Calculated properties

compound & space group & system & functional & remark & result & experiment \\
\hline
Cu2 Ni1 Pt1 & No. 123 & - & PBEsol & - & density of states within about 0.2 eV of the Fermi level 1.297 states/eV per atom; mean Fermi velocity 2.644 10⁵ m/s; shear modulus (Hill average) 69.30 GPa; Young's modulus (Hill average) 187.5 GPa; elastic constant C11 267.4 GPa; elastic constant C12 187.4 GPa & - \\
Hf3 Pt1 Ru2 & No. 123 & - & PBEsol & - & formation energy -0.80 eV per atom & - \\
Ba1 I1 In1 O6 & No. 149 & - & r²SCAN+D3(BJ)-ATM & doubtful & hole mass (harmonic mean over directions) 5.819 m_e & - \\
ZnZr2Ti & P4/mmm & - & TPSS & doubtful: it includes the strain energy of another functional's geometry & formation energy -0.11 eV per atom & - \\
Pt1 Si2 V2 & No. 127 & - & r²SCAN+rVV10 & - & density of states within about 0.2 eV of the Fermi level 0.790 states/eV per atom & - \\
Ti4Ga3 & P6/mmm & - & r2SCAN & - & density of states within about 0.2 eV of the Fermi level 0.382 states/eV per atom & - \\
Ag2 Au1 Zn1 & No. 12 & - & PBEsol & - & density of states within about 0.4 eV of the Fermi level 0.288 states/eV per atom & - \\
Ca2 Cd1 Se6 Zn3 & No. 156 & - & HISS & - & computed smallest direct gap 2.547 eV & - \\
In2 N4 Sc1 Y1 & No. 12 & ε_biax = -2.4% in the (001) plane & r2SCAN & without LO-TO splitting & highest zone-center phonon frequency 617 cm⁻¹ & - \\
Co1 Ir1 Sc8 & No. 2 & - & r2SCAN & - & density of states within about 0.4 eV of the Fermi level 1.055 states/eV per atom; highest zone-centre vibration of the computed cell 260.1 cm⁻¹; energy of mixing from Sc4Co and Sc4Ir in the I4/m structure -2.055 meV/atom & - \\
S1 Zn1 & No. 186 & under 5 GPa & PBEsol & without LO-TO splitting & highest zone-center phonon frequency 363 cm⁻¹ & S1 Zn1 (F-43m) at ambient pressure: highest zone-centre phonon = 278 cm⁻¹ (at 16 K, by Raman scattering) \\
Cd1 Hg4 Se3 Te2 & No. 44 & ε_biax = +1.6% in the (001) plane & PET-OMat-S (machine-learned potential) & - & volume 33.4 Å³ per atom & - \\
Cd1 Mg1 Te2 & No. 160 & -2% axial strain in the [0001] direction & r²SCAN0 & - & computed smallest direct gap 3.057 eV & - \\
In1 Ni1 Ti1 Zn1 & No. 216 & - & BEEF-vdW & - & volume 15.7 Å³ per atom & - \\
Fe1 Rb1 Se2 & No. 119 & - & PBEsol & not the ground state & bulk modulus 31 GPa & - \\
Al1 Pd2 & No. 139 & - & PBEsol & without LO-TO splitting & highest zone-center phonon frequency 319 cm⁻¹ & - \\
Fe4 Mg1 V1 & No. 216 & - & SCAN & doubtful & density of states within about 0.2 eV of the Fermi level 0.397 states/eV per atom; spin polarisation near the Fermi level -11.72 %; largest spin moment on one atom 2.516 μB & - \\
C3 Hf1 Nb1 V1 & No. 164 & - & PET-OMAD-S (machine-learned potential) & - & volume 10.6 Å³ per atom & - \\
AgCu2AsTe4 & I-42m & - & r²SCAN+D3(BJ) & - & computed band gap 0.00 eV & - \\
Ag3 K3 P2 & No. 166 & - & PBEsol & doubtful & static dielectric constant 13.9 & - \\
Se1 Ti1 & No. 187 & - & PBEsol & - & volume 16.5 Å³ per atom & Se1 Ti1 (P63/mmc): volume = 17.06 Å³/atom (diffraction) \\
Hg2 Se1 Te3 Zn2 & No. 156 & - & MVS & - & hole mass (harmonic mean over directions) 0.349 m_e & - \\
K2SeI4 & I4/mmm & +1.12% shear strain between [001] and [110] & PBEsol & - & static dielectric constant 8.7 & - \\
C1 Se2 Ta1 V1 & No. 156 & - & HSE06+D3(BJ) & - & formation energy -0.83 eV per atom & - \\
Al1 Ca1 Ir2 Zr1 & No. 119 & - & LDA & - & density of states within about 0.2 eV of the Fermi level 0.511 states/eV per atom & - \\
As2 Cd1 Sn2 & No. 166 & - & rev-vdW-DF2 & - & formation energy -0.08 eV per atom & - \\
O1 Ti1 Y3 & No. 221 & - & OFR2 & - & density of states within about 0.2 eV of the Fermi level 1.096 states/eV per atom; spin polarisation near the Fermi level -1.62 %; largest spin moment on one atom 1.178 μB & - \\
atokite (Pd3Sn) & - & ε_biax = -1.5% in the (111) plane & r2SCAN & without LO-TO splitting & highest zone-center phonon frequency 215 cm⁻¹ & - \\
Ca2 Pd1 Zn2 & No. 12 & - & SG4 & - & volume 21.4 Å³ per atom & - \\
Cu1 Rh1 Y1 Zn1 & No. 216 & - & r²SCAN+D3(BJ) & - & computed band gap 0.00 eV & - \\
Hf1 Nb2 O8 Sr1 & No. 164 & - & PET-OMat-S (machine-learned potential) & - & elastic constant C44 21.15 GPa; Poisson's ratio (Hill average) 0.340; longitudinal speed of sound in a polycrystal 4.736 km/s; transverse speed of sound in a polycrystal 2.335 km/s; elastic Debye temperature 300.3 K & - \\
Cr1 Ni9 W2 & No. 164 & - & PBEsol & - & net magnetic moment 0.45 μB per atom & - \\